Formula  Symmetry  Case  Theory  Remark  Result  experimental value
Na2AgInP2  P-4m2  -  PBE  doubtful  G_VRH 14.30 GPa; Young's modulus (Voigt–Reuss–Hill average) 38.49 GPa; C11 81.29 GPa; C12 25.33 GPa; C13 23.03 GPa; C33 71.25 GPa  -
MgO  Fm-3m  -  PET-OMat-S (machine-learned potential)  -  G_VRH 116.5 GPa; Young's modulus (Voigt–Reuss–Hill average) 278.7 GPa; C11 271.5 GPa; C12 93.16 GPa; C44 139.4 GPa; Poisson's ratio (Voigt–Reuss–Hill average) 0.196  shear modulus = 130.8 GPa (periclase, single crystal, 298 K, Hill average from single-crystal moduli), Young's modulus = 300 GPa (298 K), C11 = 289.2 GPa (rock-salt, single crystal, 293 K), C12 = 95.1 GPa (rock salt, single crystal, 300 K, Brillouin light scattering with XRD), C44 = 156 GPa (300 K), Poisson's ratio = 0.18 (cubic)
KBi2  Fd-3m  -  PET-OMat-S (machine-learned potential)  -  G_VRH 11.82 GPa; Young's modulus (Voigt–Reuss–Hill average) 31.36 GPa; C11 42.27 GPa; C12 24.15 GPa; C44 14.12 GPa; Poisson's ratio (Voigt–Reuss–Hill average) 0.327  -
Ti4ZnGeC2  P-6m2  -  PET-MAD-S 1.6 (machine-learned potential)  -  G_VRH 83.95 GPa; Young's modulus (Voigt–Reuss–Hill average) 209.9 GPa; C11 266.2 GPa; C12 79.55 GPa; C13 85.60 GPa; C33 227.4 GPa  -
Sr2InTaN4  C2/m  -  PET-MAD-S 1.6+D3(BJ) (machine-learned potential)  -  G_VRH 97.90 GPa; Young's modulus (Voigt–Reuss–Hill average) 244.3 GPa  -
Pd3Au2NiSn2  Pmm2  -  SevenNet-0 (machine-learned potential)  -  G_VRH 8.19 GPa; Young's modulus (Voigt–Reuss–Hill average) 24.08 GPa; Poisson's ratio (Voigt–Reuss–Hill average) 0.471; longitudinal sound speed in the polycrystalline material 3.444 km s⁻¹; transverse acoustic velocity vT in polycrystalline form 0.812 km s⁻¹; Debye characteristic temperature from elastic data 107.7 K  -
CSi4  C2/m  -  PET-OMat-S (machine-learned potential)  -  G_VRH 72.30 GPa; Young's modulus (Voigt–Reuss–Hill average) 178.1 GPa; Poisson's ratio (Voigt–Reuss–Hill average) 0.232; Vickers hardness (empirical model) 10.92 GPa; longitudinal sound speed in the polycrystalline material 8.943 km s⁻¹; transverse acoustic velocity vT in polycrystalline form 5.286 km s⁻¹  -
La2YAlO6  R-3  -  SevenNet-0+D3(BJ) (machine-learned potential)  -  G_VRH 49.12 GPa; Young's modulus (Voigt–Reuss–Hill average) 132.0 GPa; C11 248.8 GPa; C12 116.2 GPa; C13 81.36 GPa; C33 222.7 GPa  -
In2GaAlO6  R3  -  MACE-MPA-0 (machine-learned potential)  -  G_VRH 79.49 GPa; Young's modulus (Voigt–Reuss–Hill average) 207.9 GPa; C11 314.4 GPa; C12 152.3 GPa; C13 109.7 GPa; C33 262.8 GPa  -
TiCo2Bi  Fm-3m  -  r2SCAN  doubtful: the cell is unstable against strain in DFT  G_VRH 55.92 GPa; Young's modulus (Voigt–Reuss–Hill average) 147.8 GPa; C11 191.8 GPa; C12 111.5 GPa; C44 69.79 GPa; Poisson's ratio (Voigt–Reuss–Hill average) 0.322  -
Ni2AuAg  Pmm2  -  EAM (force field)  -  G_VRH 36.70 GPa; Young's modulus (Voigt–Reuss–Hill average) 101.1 GPa; Poisson's ratio (Voigt–Reuss–Hill average) 0.378; longitudinal sound speed in the polycrystalline material 3.915 km s⁻¹; transverse acoustic velocity vT in polycrystalline form 1.736 km s⁻¹; Debye characteristic temperature from elastic data 239.8 K  -
cubic titanium dioxide  Fm-3m  -  MACE-MPA-0+D3(BJ) (machine-learned potential)  -  G_VRH 97.16 GPa; Young's modulus (Voigt–Reuss–Hill average) 258.7 GPa; relative energy vs. the P3121 polymorph 90.29 meV per atom; Poisson's ratio (Voigt–Reuss–Hill average) 0.331  TiO2 (P42/mnm): Poisson's ratio = 0.28 (296 K, purity 99.6%, sample density 4.01 g/cm3); TiO2 (rutile, P42/mnm): shear modulus = 115 GPa, Young's modulus = 293 GPa
HfWC2  P4/mmm  -  PET-MAD-S 1.6 (machine-learned potential)  -  G_VRH 151.8 GPa; Young's modulus (Voigt–Reuss–Hill average) 388.8 GPa; C11 477.8 GPa; C12 275.6 GPa; C13 123.5 GPa; C33 656.8 GPa  -
Au2CuInSn4  P2/m  -  MACE-MPA-0 (machine-learned potential)  -  G_VRH 11.17 GPa; Young's modulus (Voigt–Reuss–Hill average) 31.37 GPa; Poisson's ratio (Voigt–Reuss–Hill average) 0.405; longitudinal sound speed in the polycrystalline material 2.796 km s⁻¹; transverse acoustic velocity vT in polycrystalline form 1.119 km s⁻¹; Debye characteristic temperature from elastic data 130.2 K  -
YAl3O6  R3  -  PET-OMat-S (machine-learned potential)  -  G_VRH 95.12 GPa; Young's modulus (Voigt–Reuss–Hill average) 243.2 GPa; C11 356.2 GPa; C12 151.7 GPa; C13 92.09 GPa; C33 284.3 GPa  -
zinc-blende ZnS  F-43m  -  PET-OMat-S (machine-learned potential)  -  G_VRH 33.53 GPa; Young's modulus (Voigt–Reuss–Hill average) 86.64 GPa; C11 96.97 GPa; C12 55.73 GPa; C44 46.44 GPa; Poisson's ratio (Voigt–Reuss–Hill average) 0.292  shear modulus = 31.5 GPa (sphalerite, 298 K), Young's modulus = 87.6 GPa, C11 = 98.1 GPa (zinc blende), C12 = 65.3 GPa (single crystal, 300 K), C44 = 46.2 GPa (cubic ZnS structure), Poisson's ratio = 0.29 (sphalerite, CVD material)
CaZnSn2O6  R3  -  SevenNet-l3i5 (machine-learned potential)  -  G_VRH 43.35 GPa; Young's modulus (Voigt–Reuss–Hill average) 114.9 GPa; C11 233.1 GPa; C12 113.4 GPa; C13 58.40 GPa; C33 128.9 GPa  -
ordered Sn0.5Ge2.5N4  R-3m  -  MACE-MPA-0 (machine-learned potential)  -  G_VRH 128.3 GPa; Young's modulus (Voigt–Reuss–Hill average) 315.1 GPa; C11 388.8 GPa; C12 117.9 GPa; C13 84.15 GPa; C33 388.3 GPa  -
Mg4Al6O12S  I-43m  with the lattice vectors of Cd4Al6O12S  SevenNet-l3i5+D3(BJ) (machine-learned potential)  -  G_VRH 43.93 GPa; Young's modulus (Voigt–Reuss–Hill average) 108.7 GPa; C11 114.9 GPa; C12 46.04 GPa; C44 51.70 GPa; Poisson's ratio (Voigt–Reuss–Hill average) 0.237  -
Sb2Si2O7  Fd-3m  -  SevenNet-0 (machine-learned potential)  -  G_VRH 73.58 GPa; Young's modulus (Voigt–Reuss–Hill average) 199.7 GPa; C11 339.3 GPa; C12 179.7 GPa; C44 69.69 GPa; Poisson's ratio (Voigt–Reuss–Hill average) 0.357  -
Cu4SnSiO8  C2/m  -  SevenNet-0 (machine-learned potential)  -  G_VRH 34.79 GPa; Young's modulus (Voigt–Reuss–Hill average) 96.11 GPa; Poisson's ratio (Voigt–Reuss–Hill average) 0.381; longitudinal sound speed in the polycrystalline material 5.611 km s⁻¹; transverse acoustic velocity vT in polycrystalline form 2.458 km s⁻¹; Debye characteristic temperature from elastic data 372.7 K  -
zincblende cadmium selenide  F-43m  -  Stillinger-Weber (force field)  -  G_VRH 31.25 GPa; Young's modulus (Voigt–Reuss–Hill average) 78.48 GPa; C11 87.50 GPa; C12 36.53 GPa; C44 35.82 GPa  CdSe (F-43m): Young's modulus = 53 GPa (film, on GaSb (211)B substrate, nanoindentation); CdSe (P63mc): shear modulus = 15.3 GPa
Pb2RuSnO6  C2/m  -  MACE-MPA-0 (machine-learned potential)  -  G_VRH 49.38 GPa; Young's modulus (Voigt–Reuss–Hill average) 132.1 GPa; Poisson's ratio (Voigt–Reuss–Hill average) 0.338; longitudinal sound speed in the polycrystalline material 4.721 km s⁻¹; transverse acoustic velocity vT in polycrystalline form 2.336 km s⁻¹; Debye characteristic temperature from elastic data 328.7 K  -
gallium antimonide (GaSb)  P6_3mc  with the lattice vectors of InSb  PBE  doubtful  G_VRH 20.18 GPa; Young's modulus (Voigt–Reuss–Hill average) 42.24 GPa; C11 43.93 GPa; C12 2.32 GPa; C13 -0.32 GPa; C33 48.51 GPa  unstrained GaSb (F-43m): shear modulus = 34.2 GPa (isotropic average of measured elastic constants); unstrained GaSb (zincblende, F-43m): Young's modulus = 88 GPa (isotropic polycrystal average)
L12 Cu3Ag  -  -  PET-OMat-S (machine-learned potential)  -  G_VRH 38.22 GPa; Young's modulus (Voigt–Reuss–Hill average) 104.0 GPa; C11 150.5 GPa; C12 110.0 GPa; C44 58.35 GPa; Poisson's ratio (Voigt–Reuss–Hill average) 0.360  -
Pb3GeSe4  Pm-3m  -  PBEsol  doubtful  G_VRH 32.37 GPa; Young's modulus (Voigt–Reuss–Hill average) 81.76 GPa; C11 147.7 GPa; C12 12.42 GPa; C44 18.78 GPa; Poisson's ratio (Voigt–Reuss–Hill average) 0.263  -
SnPbGe2  P3m1  -  PET-OMAD-S (machine-learned potential)  -  G_VRH 18.65 GPa; Young's modulus (Voigt–Reuss–Hill average) 49.09 GPa; C11 70.52 GPa; C12 34.50 GPa; C13 26.47 GPa; C33 84.24 GPa  -
LiBiCl4  C2/m  -  PBE+D3(BJ)  -  G_VRH 8.49 GPa; Young's modulus (Voigt–Reuss–Hill average) 21.54 GPa; Poisson's ratio (Voigt–Reuss–Hill average) 0.269  -
CsLiCrO4  F-43m  -  PBE+U  -  G_VRH 12.43 GPa; Young's modulus (Voigt–Reuss–Hill average) 33.33 GPa; C11 44.02 GPa; C12 30.28 GPa; C44 18.47 GPa  -
potassium arsenite (KAsO2)  R-3m  -  SevenNet-0 (machine-learned potential)  -  G_VRH 42.61 GPa; Young's modulus (Voigt–Reuss–Hill average) 110.6 GPa; C11 179.4 GPa; C12 71.43 GPa; C13 53.01 GPa; C33 126.4 GPa  -
zincblende indium antimonide  F-43m  -  PBE  -  G_VRH 19.22 GPa; Young's modulus (Voigt–Reuss–Hill average) 49.09 GPa; C11 53.81 GPa; C12 28.15 GPa; C44 25.20 GPa; Poisson's ratio (Voigt–Reuss–Hill average) 0.277  shear modulus = 22.1 GPa (isotropic average of measured elastic constants), Young's modulus = 61.9 GPa (zincblende, isotropic polycrystal average), C11 = 67.2 GPa (ZnS type, single crystal, adiabatic), C12 = 36.6 GPa (single crystal), C44 = 30.2 GPa (cubic ZnS structure), Poisson's ratio = 0.27 (sphalerite)
Ga4HfO8  C2/m  -  MACE-MPA-0 (machine-learned potential)  -  G_VRH 62.41 GPa; Young's modulus (Voigt–Reuss–Hill average) 163.0 GPa; Poisson's ratio (Voigt–Reuss–Hill average) 0.306; longitudinal sound speed in the polycrystalline material 6.025 km s⁻¹; transverse acoustic velocity vT in polycrystalline form 3.187 km s⁻¹; Debye characteristic temperature from elastic data 461.1 K  -